Simulation summary

| Formula | Space group | System | Method | Remark | Result | experiment |
|---|---|---|---|---|---|---|
| GeSi<sub>2</sub> | P-3m1 | +1.2% uniaxial strain parallel to [1-100] | rSCAN | - | atomic volume 21 Å3/atom | - |
| titanium dibromide | - | two-dimensional structure, uniaxial strain ε<sub>xx</sub> = +1.2%, x ∥ shortest lattice vector | LDA | doubtful: the gap is so narrow that the bands may be inverted | m<sub>e</sub>* 1.27 m₀ | - |
| cryolite-type Na<sub>3</sub>ScCl<sub>6</sub> | - | (001) in-plane biaxial strain of -2.4% | PBE | - | total energy per atom referenced to zero strain 3.891 meV per atom; average in-plane normal stress (+ tensile, − compressive) -1.072 GPa | - |
| zinc-blende Sn<sub>0.5</sub>Ge<sub>0.5</sub> | - | - | PBE | - | G<sub>VRH</sub> 28.91 GPa; Young's modulus (Voigt–Reuss–Hill average) 71.77 GPa; structural energy difference relative to the Pmma form -31.54 meV per atom; VRH Poisson's ratio 0.241; empirically predicted hardness H<sub>V</sub> 4.366 GPa; longitudinal wave speed c<sub>L</sub> in a polycrystal 3.993 km s⁻¹ | - |
| PdCuIn | P3m1 | - | SevenNet-l3i5 (machine-learned potential) | - | ΔH<sub>f</sub> -0.3 eV per atom | - |
| 1T-palladium ditelluride | - | - | optB88-vdW | - | atomic volume 26 Å3/atom | volume = 23.90 Å³/atom (113 K, diffraction) |
| ordered ZnS<sub>0.5</sub>Se<sub>0.5</sub> | P-4m2 | - | r2SCAN | - | lowest q = 0 optical phonon frequency ν<sub>opt</sub> (minus sign if imaginary) 81.67 1/cm; orientationally averaged electronic relative permittivity ε<sub>r</sub>,∞ 5.907; long-wavelength index of refraction (isotropic average) 2.430 | - |
| YScHf<sub>2</sub>O<sub>7</sub> | C2 | - | PBEsol | - | computed band gap 4.5 eV | - |
| ordered W<sub>0.5</sub>Mo<sub>0.5</sub>Se<sub>2</sub> | P-6m2 | (0001) in-plane biaxial strain of -0.8% | GFN1-xTB (tight binding) | doubtful: it relaxed to a cell whose proportions differ from the given one's by over 8% | total energy per atom referenced to zero strain 1.369 meV per atom; average in-plane normal stress (+ tensile, − compressive) -1.449 GPa | - |
| Ag<sub>3</sub>Sn | Pm-3m | - | PBEsol | - | atomic volume 18 Å3/atom | Ag3Sn (Pmmn): volume = 18.49 Å³/atom (diffraction) |
| gadolinium indate | C2/m | - | PBE | - | mass density 7.108 g/cm³; avg. NN distance r<sub>NN</sub> 2.175 Å; unit-cell parameter a 12.40 Å; unit-cell parameter b 3.438 Å; c-axis length 7.277 Å; β (conventional cell) 105.4 degrees | - |
| calcite-type magnesium carbonate | - | - | optB88-vdW | - | atomic volume 9 Å3/atom | volume = 9.32 Å³/atom (diffraction) |